CrB-type NbB [Cmcm, No. 63], cell edges c, a, b in order of increasing length by DFT (PBEsol) → lattice constant a 3.277 Å, lattice parameter b 8.690 Å, lattice constant c 3.152 Å [measured: a = 3.298, b = 8.724, c = 3.166 Å (diffraction, on the paper's own axes)]
planar-constrained hexagonal h-GaN with 8.33% of the cations replaced by Zn and 8.33% by Ti, relaxed lattice parameters and positions (zero stress), one Ga40Zn4Ti4N48 SQS, no configurational averaging by DFT (r2SCAN) (remark: not checked against measurements) → a 3.321 Å, c 4.706 Å
Nb2La3N6 [I4/mmm, No. 139] by DFT (r2SCAN) → lattice constant a 4.078 Å, lattice constant c 20.148 Å [measured: a = 4.07, c = 20.154 Å (155 K, diffraction)]
magnesium and vanadium co-doped AlN, rocksalt phase, at 16.7% and 8.33% of the cation sites, respectively, relaxed lattice parameters and positions (zero stress), one Al36Mg8V4N48 SQS, no configurational averaging by DFT (LDA) (remark: not checked against measurements) → a 4.064 Å